When unstrained CaCd2P2 (P-3m1) is measured, the band gap is 1.58 eV (powder, photoluminescence). PBE gives CaCd2P2 in P-3m1 (-0.8% strain applied along the [11-20] axis) a computed band gap E_g of 0.93 eV. As measured, Mo2Se3Te (alloy, P63/mmc) has an optical gap of 1.42 eV (1 layer, photoluminescence peak). GW (G0W0@PBE) gives Mo2Se3Te in P3m1 (remark: doubtful) a computed band gap E_g of 0.96 eV.